Computed values

Crystal	Symmetry	Method	Remark	Result	observed
Ca3Ce2HfN6	C2/m	r2SCAN	-	electron density of states mass 10 m_e; effective density of conduction states at 300 K 8.1e+20 per cm³; distance to the next conduction band 0.00 eV; hole mass 1.5 m_e; hole density of states mass 3.4 m_e; effective density of valence states at 300 K 1.6e+20 per cm³	-
Sr2InN2	Cmce	r2SCAN	-	mean Bader charge (Sr) 1.45 e; mean Bader charge (In) 0.46 e; mean Bader charge (N) -1.68 e	-
K2ZnSi4O10	P2_12_12_1	r2SCAN	-	mean electron effective mass 0.51 m_e	-
CrSnTe4	Imma	r²SCAN+rVV10	-	states at the Fermi level per eV per atom of its element (Cr 3d) 0.17; states at the Fermi level per eV per atom of its element (Sn 5s) 0.060; states at the Fermi level per eV per atom of its element (Sn 5p) 0.064; states at the Fermi level per eV per atom of its element (Te 5s) 0.008; states at the Fermi level per eV per atom of its element (Te 5p) 0.54	-
Rh4Ir	I4/m	r2SCAN	-	formation energy -0.02 eV/atom	-
Y2Pd4Al5	Fmmm	r2SCAN	-	mean Bader charge (Y) 1.74 e; mean Bader charge (Pd) -2.31 e; mean Bader charge (Al) 1.15 e	-
yttrium niobate	C2/m	HSE06	-	calculated least direct gap 5.44 eV; calculated band gap with spin-orbit coupling 4.87 eV	YNbO4 (C2/c): band gap = 4.1 eV; YNbO4 (monoclinic fergusonite, C2/c): band gap = 4.56 eV (powder, 300 K, diffuse reflectance)
Ag7Ga2Al2	Imm2	r2SCAN	-	interband ε2 (0.5 eV) 120; interband ε2 (0.75 eV) 55; interband ε2 (1 eV) 30; interband ε2 (1.25 eV) 23; interband ε2 (1.5 eV) 15; interband ε2 (2 eV) 17	-
BaPb2IF5	P4/nmm	r2SCAN	-	shear modulus 16.3 GPa; Young's modulus 42.9 GPa; Poisson ratio 0.32; density 7.02 g/cm³; hydrostatic bulk modulus 38.4 GPa; universal anisotropy index 0.90	-
SrIn2Se4	Cccm	r²SCAN+rVV10	-	formation energy -1.20 eV/atom	-
TlPbInBr6	P-31c	r²SCAN+rVV10	-	quadrupole coupling size (In) 8.10 MHz; highest NQR line (In) 1.35 MHz; field gradient Vzz (Br) 21.4 ×10²¹ V/m²; field gradient's asymmetry (Br) 0.92; quadrupole coupling size (Br) 160 MHz; highest NQR line (Br) 90.4 MHz	-
La8RhAu5	I-4	r2SCAN	-	electrons per atom (filled shells, Au 5d) 9.5; band centre from the Fermi level (filled shells, Au 5d) -5.11 eV	-
MgPt3Zn2	Cmmm	r2SCAN	-	permittivity at 633 nm (ε1) -6.4; permittivity at 633 nm (ε2) 16	-
ScTi2SnC	P4/mmm	r2SCAN	-	states at the Fermi level 0.60 per eV per atom	-
Ba3As4	Fdd2	r²SCAN + SOC	-	valence spin splitting 0.00 meV; valence spin splitting coefficient α 0.08 eV Å; conduction spin splitting 0.00 meV; conduction spin splitting coefficient α 0.07 eV Å	-
C12H17NO4	P-1	r²SCAN+rVV10	-	mean Bader charge (C) 0.27 e; mean Bader charge (H) 0.17 e; mean Bader charge (O) -1.21 e; mean Bader charge (N) -1.29 e	-
RbMnP3O9	Pnma	r²SCAN+U	-	mean electron effective mass 0.54 m_e	-
Ba4Pt2Au	I-42d	r2SCAN	-	bulk modulus 32 GPa	-
lithium superoxide	P2_1/c	r2SCAN	-	plasma frequency 0.28 eV; rms Fermi velocity 0.76 ×10⁵ m/s; resistivity times mean free path 503 ×10⁻¹⁶ Ω m²; lowest plasma frequency 0.23 eV; highest plasma frequency 0.32 eV; resistivity times mean free path along best axis 409 ×10⁻¹⁶ Ω m²	-
Pt2PdGa	Fmmm	r2SCAN	metallic, and in good metals electrons carry most of the heat	electronic thermal conductivity by Wiedemann Franz at 300 K 33 W/(m K); bulk over shear modulus 3.74; longitudinal sound speed 4.24 km/s; transverse sound speed 1.88 km/s; mean sound speed 2.12 km/s; Debye temperature 257 K; minimum lattice thermal conductivity 0.74 W/(m K)	-
C7H12O2	P2_1	r²SCAN+rVV10	-	distance to the next valence band 0.02 eV	-
K2Mn3V2O8(OH)2	C2/m	r²SCAN+U	-	mean Bader basin volume (K) 19.3 Å³; mean Bader basin volume (Mn) 9.7 Å³; mean Bader basin volume (V) 7.6 Å³; mean Bader basin volume (O) 15.5 Å³; mean Bader basin volume (H) 1.9 Å³	-
LiPbVCl6	P312	r²SCAN+U	-	mean electron effective mass 31.00 m_e	-
Ca2Ni4AlGe3	P-4m2	r2SCAN	-	volume 16.1 Å³/atom	-